formula	symmetry	theory	remark	bulk modulus B0 [GPa]	expt.
rutile-type MnF₂	-	rev-vdW-DF2	-	90	bulk modulus = 88.3 GPa (ultrasonics)
LiAlSi2O6	C2/c	DFT-r2SCAN	-	147	bulk modulus = 145 GPa (resonant ultrasound spectroscopy)
perovskite YTiO3	Pnma	BLYP	-	172	bulk modulus = 163 GPa (orthorhombic perovskite (GdFeO3 type), 295 K, synchrotron powder XRD in diamond-anvil cell)
diamond cubic Si	-	revPBE+D3	D3 may have made this false	94	bulk modulus = 99.2 GPa